Computed values

Q: What does revPBE give for Ag?
A: The elastic constant C44 is 45.65 GPa.
When it is measured, the C44 is 46.1 GPa (single crystal).

Q: What does PET-OMat-S (machine-learned potential) give for trigonal InGaBi2 intermetallic (#156)?
A: The elastic constant C44 is 12.91 GPa.

Task: estimate the PET-OMat-S (machine-learned potential) result for HgS (P63mc) (started as P63mc (form 2)).
Answer: elastic constant C44 14.28 GPa, energy relative to the P63mc (form 1) structure 0.06 meV/atom, Poisson's ratio (Hill average) 0.344, longitudinal speed of sound in a polycrystal 3.125 km/s, transverse speed of sound in a polycrystal 1.523 km/s and elastic Debye temperature 169.8 K
Measurements on HgS (cinnabar, P3121) find a longitudinal speed of sound of 2.4 km/s and a transverse speed of sound of 1.27 km/s. Measurements on HgS (phase not stated) find a Debye temperature of 152 K (calorimetric, extrapolated to 0 K).

Q: What does SevenNet-l3i5 (machine-learned potential) give for Mg4InNbO8 (I-4)?
A: The elastic constant C44 is 41.59 GPa, the Poisson's ratio (Hill average) is 0.341, the longitudinal speed of sound in a polycrystal is 5.736 km/s, the transverse speed of sound in a polycrystal is 2.816 km/s and the elastic Debye temperature is 389.0 K.

Q: What does MACE-MPA-0 (machine-learned potential) give for tetragonal lead tin hafnium oxide (PbSnHf2O6) (#123)?
A: The elastic constant C44 is 58.89 GPa, the Poisson's ratio (Hill average) is 0.303, the longitudinal speed of sound in a polycrystal is 5.504 km/s, the transverse speed of sound in a polycrystal is 2.924 km/s and the elastic Debye temperature is 400.8 K.

Q: What does PET-MAD-S 1.6 (machine-learned potential) give for gallium nitride (GaN)?
A: The elastic constant C44 is 93.83 GPa, the Poisson's ratio (Hill average) is 0.257, the Vickers hardness (empirical estimate) is 16.54 GPa, the longitudinal speed of sound in a polycrystal is 7.399 km/s, the transverse speed of sound in a polycrystal is 4.233 km/s and the elastic Debye temperature is 622.7 K.
Measurements on it find a C44 of 105 GPa (298 K), a Poisson's ratio of 0.23 (biaxial strain, survey of literature data, x-ray lattice strain), a Knoop hardness of 10.8 GPa (wurtzite, 300 K), a longitudinal speed of sound of 7.8 km/s (from the single-crystal elastic constants), a transverse speed of sound of 4.444 km/s (single crystal, average of measured single-crystal elastic constants) and a Debye temperature of 600 K (wurtzite).

Q: What does SevenNet-l3i5 (machine-learned potential) give for tetragonal InSi2VO8 (#119)?
A: The elastic constant C44 is 40.33 GPa, the Poisson's ratio (Hill average) is 0.357, the longitudinal speed of sound in a polycrystal is 7.718 km/s, the transverse speed of sound in a polycrystal is 3.640 km/s and the elastic Debye temperature is 556.9 K.

Q: What does PET-MAD-S 1.6 (machine-learned potential) give for tetragonal titanium oxide (TiO2) (#136) (at the lattice parameters of SnO2)?
A: The elastic constant C44 is 95.45 GPa, the Poisson's ratio (Hill average) is 0.196, the longitudinal speed of sound in a polycrystal is 7.950 km/s, the transverse speed of sound in a polycrystal is 4.891 km/s and the elastic Debye temperature is 700.2 K.
In experiments on unstrained TiO2 (P42/mnm), the Poisson's ratio is 0.28 (296 K, purity 99.6%, sample density 4.01 g/cm3) and the Debye temperature is 781 K (from elastic constants, from Voigt-Reuss-Hill speeds of measured elastic constants). In experiments on unstrained TiO2 (rutile, P42/mnm), the C44 is 125 GPa (single crystal, 293 K), the longitudinal speed of sound is 9.27 km/s (polycrystal) and the transverse speed of sound is 5.4 km/s (single crystal).

Task: estimate the PET-OMat-S (machine-learned potential) result for tetragonal zirconium chromium boride (Zr2CrB2) (#127) (remark: not the ground state).
Answer: elastic constant C44 137.5 GPa, Poisson's ratio (Hill average) 0.230, longitudinal speed of sound in a polycrystal 7.039 km/s, transverse speed of sound in a polycrystal 4.171 km/s and elastic Debye temperature 583.1 K

Task: estimate the MACE-MPA-0 (machine-learned potential) result for Ba2TiNbO6 (P4/mmm).
Answer: elastic constant C44 85.17 GPa

Q: What does MACE-MPA-0 (machine-learned potential) give for trigonal Ag3IBr2 (#164)?
A: The elastic constant C44 is 8.59 GPa.

Q: What does MACE-MPA-0 (machine-learned potential) give for wurtzite MgO (at the lattice parameters of ZnO)?
A: The elastic constant C44 is 50.48 GPa, the Poisson's ratio (Hill average) is 0.290, the longitudinal speed of sound in a polycrystal is 8.126 km/s, the transverse speed of sound in a polycrystal is 4.417 km/s and the elastic Debye temperature is 633.5 K.
In the lab, unstrained MgO (Fm-3m) shows a Debye temperature of 946 K (limit as T approaches 0 K). In the lab, unstrained MgO (periclase, Fm-3m) shows a transverse speed of sound of 6.01 km/s (298 K, isotropic average from elastic moduli). In the lab, unstrained MgO (rock salt, Fm-3m) shows a Poisson's ratio of 0.183 (300 K, Hill average from single-crystal constants, ultrasonic pulse) and a longitudinal speed of sound of 9.67 km/s (300 K, Hill average of single-crystal constants, ultrasonic pulse).

Task: estimate the SevenNet-l3i5 (machine-learned potential) result for tetragonal Ca5OTe4 (#139).
Answer: elastic constant C44 14.11 GPa, Poisson's ratio (Hill average) 0.271, longitudinal speed of sound in a polycrystal 3.809 km/s, transverse speed of sound in a polycrystal 2.136 km/s and elastic Debye temperature 228.3 K

Q: What does PET-OMat-S (machine-learned potential) give for trigonal indium gallium nitride (InGaN2) (#156)?
A: The elastic constant C44 is 66.34 GPa, the Poisson's ratio (Hill average) is 0.264, the Vickers hardness (empirical estimate) is 11.58 GPa, the longitudinal speed of sound in a polycrystal is 6.137 km/s, the transverse speed of sound in a polycrystal is 3.476 km/s and the elastic Debye temperature is 478.6 K.

Q: What does Stillinger-Weber (force field) give for wurtzite CdTe (P63mc)?
A: The elastic constant C44 is 18.22 GPa, the Poisson's ratio (Hill average) is 0.298, the longitudinal speed of sound in a polycrystal is 3.435 km/s, the transverse speed of sound in a polycrystal is 1.844 km/s and the elastic Debye temperature is 189.3 K.
In experiments on CdTe (F-43m), the longitudinal speed of sound is 3.08 km/s and the Debye temperature is 162 K. In experiments on CdTe (zincblende, F-43m), the Poisson's ratio is 0.41 and the transverse speed of sound is 1.7 km/s (300 K).

Task: estimate the SevenNet-0 (machine-learned potential) result for tetragonal barium strontium niobium oxide (BaSr2Nb3O9) (#123).
Answer: elastic constant C44 51.94 GPa, Poisson's ratio (Hill average) 0.320, longitudinal speed of sound in a polycrystal 6.699 km/s, transverse speed of sound in a polycrystal 3.444 km/s and elastic Debye temperature 477.7 K